{"formula": "CdBe3Se2Te2", "sg": "R3m, rhombohedral", "xc": "HSE06", "theoretical smallest direct gap [eV]": 2.724}
{"formula": "ordered TiIn0.5Al0.5", "sg": "P4/mmm, tetragonal", "case": "+0.8% (100) biaxial strain", "xc": "r2SCAN", "density of states within about 0.2 eV of the Fermi level [states/eV per atom]": 0.746, "mean Fermi velocity [10⁵ m/s]": 3.396, "energy relative to the unstrained cell [meV/atom]": 1.722, "mean in-plane stress, positive in tension [GPa]": 1.868}
{"formula": "InAl3BAs5", "sg": "Cm, monoclinic", "xc": "PBEsol", "hole mass (harmonic mean over directions) [m_e]": 0.171}
{"formula": "ordered Ta0.25Nb0.75PtSi", "sg": "Pm, monoclinic", "xc": "r2SCAN", "density of states within about 0.4 eV of the Fermi level [states/eV per atom]": 0.515}
{"formula": "ordered Zr0.5Ti0.5S1.75Se0.25", "sg": "Cm, monoclinic", "xc": "EV93", "theoretical smallest direct gap [eV]": 0.246}
{"formula": "Hf4MgGaN2", "sg": "P-6m2, hexagonal", "xc": "mBEEF", "theoretical band gap [eV]": 0.0}
{"formula": "Lu3ScHfN4", "sg": "Cm", "case": "+4.5% shear strain between [010] and [100]", "xc": "PBEsol", "density of states within about 0.2 eV of the Fermi level [states/eV per atom]": 0.294, "energy relative to the unstrained cell [meV/atom]": 9.332, "shear stress [GPa]": 4.848}
{"formula": "InBr", "sg": "Cmcm, orthorhombic", "case": "-4.5% (010) biaxial strain", "xc": "AM05", "volume [Å³/atom]": 30, "expt.": "unstrained InBr (Cmcm): volume 32.67 Å³/atom (diffraction)"}
{"formula": "ScPt6Cd", "sg": "P4/mmm, tetragonal", "xc": "HSEsol", "theoretical band gap [eV]": 0.0}
{"formula": "In2Ga2N3As", "sg": "R3m, rhombohedral", "xc": "vdW-DF-C09", "formation energy [eV/atom]": -0.2}
{"formula": "Sc4SbS3", "sg": "Pmm2, orthorhombic", "xc": "PBEsol", "formation energy [eV/atom]": -1.6}
{"formula": "Rb2ZnGeSe4", "sg": "I-42m, tetragonal", "xc": "PBEsol+D3(BJ)", "theoretical band gap [eV]": 1.8}
{"formula": "Bi3SbSeTe5", "sg": "Pm, monoclinic", "xc": "HSE06+D3", "theoretical band gap [eV]": 0.6}
{"formula": "ordered In0.2Ga0.8P0.4As0.6", "sg": "Imm2, orthorhombic", "xc": "r2SCAN", "hole mass (harmonic mean over directions) [m_e]": 0.160}
{"formula": "Mo2SnSe6", "sg": "Cm", "case": "-2.4% biaxial strain in the (001) plane", "xc": "TM", "theoretical band gap [eV]": 0.0}
{"formula": "Na2UO4", "sg": "Pbam", "case": "+4.5% shear strain between [010] and [100]", "xc": "mTASK", "hole mass (harmonic mean over directions) [m_e]": 3.152}
{"formula": "LaNiSnSi", "sg": "Cmcm", "xc": "SevenNet-0 (machine-learned potential)", "remark": "without LO-TO splitting", "highest zone-center phonon [cm-1]": 317}
{"formula": "TiMoN", "sg": "I4_1md, tetragonal", "case": "uniaxial strain ε = -1% along [110]", "xc": "PET-OMat-S (machine-learned potential)", "volume [Å³/atom]": 12}
{"formula": "TiPtAg2", "sg": "P21/m", "case": "on the lattice of TiPtCo2", "xc": "PBEsol", "density of states within about 0.2 eV of the Fermi level [states/eV per atom]": 0.565}
{"formula": "SrAlB2O6", "sg": "R-3, rhombohedral", "case": "with the lattice vectors of SrInB2O6", "xc": "r2SCAN", "density of states within about 0.2 eV of the Fermi level [states/eV per atom]": 0.452}
{"formula": "ZnSnP14", "sg": "Pnma, orthorhombic", "xc": "HSE06", "volume [Å³/atom]": 21}
{"formula": "RuCu2", "sg": "P-3m1, trigonal", "xc": "PBEsol", "volume [Å³/atom]": 12}
{"formula": "Ti5V", "sg": "Amm2, orthorhombic", "xc": "PET-OMat-S (machine-learned potential)", "formation energy [eV/atom]": 0.1}
{"formula": "Gd4BiSbC4", "sg": "P4/mmm", "xc": "HSE06", "volume [Å³/atom]": 21}
{"formula": "PbSnSb2O8", "sg": "C2/m", "xc": "r2SCAN", "density [g/cm³]": 6.873, "mean distance to the nearest neighbour [Å]": 1.981, "lattice constant a [Å]": 7.607, "lattice constant b [Å]": 6.427, "lattice constant c [Å]": 7.045, "β of the conventional cell [°]": 101.9}
{"formula": "ordered Mg0.5Cd0.5Se", "sg": "Amm2, orthorhombic", "case": "+0.5% (100) biaxial strain", "xc": "r2SCAN", "onset of strong absorption (10 per μm) [eV]": 3.231, "reflectance at 589 nm [%]": 19.52, "refractive index at 589 nm": 2.575, "extinction coefficient at 589 nm": 0.134, "refractive index at 193 nm": 2.267, "extinction coefficient at 193 nm": 1.439}
{"formula": "Na2CdSiS4", "sg": "I-42m, tetragonal", "xc": "PET-MAD-S 1.6 (machine-learned potential)", "elastic constant C44 [GPa]": 3.55, "Poisson's ratio (Hill average)": 0.401}
{"formula": "gamma-Ba4Ta2O9", "sg": "P6_3/m, hexagonal", "case": "uniaxial strain ε = +1.2% along [1-100]", "xc": "SevenNet-l3i5 (machine-learned potential)", "volume [Å³/atom]": 18, "expt.": "unstrained Ba4Ta2O9 (P63/m): volume 17.83 Å³/atom (diffraction)"}
{"formula": "V4FeZn", "sg": "P4/mmm, tetragonal", "xc": "PBEsol", "magnetic moment [μB/atom]": 0.0}
{"formula": "ordered Hf0.75Ti0.25S0.5Se1.5", "sg": "C2/m, monoclinic", "xc": "rev-vdW-DF2", "volume [Å³/atom]": 23}
{"formula": "MoCoPt2", "sg": "P4/mmm", "xc": "MS1", "density of states within about 0.2 eV of the Fermi level [states/eV per atom]": 0.821, "mean Fermi velocity [10⁵ m/s]": 3.291, "spin polarisation near the Fermi level [%]": 20.59, "largest spin moment on one atom [μB]": 1.770}
{"formula": "TaMoNiAl", "sg": "F-43m, cubic", "xc": "EAM (force field)", "volume [Å³/atom]": 16}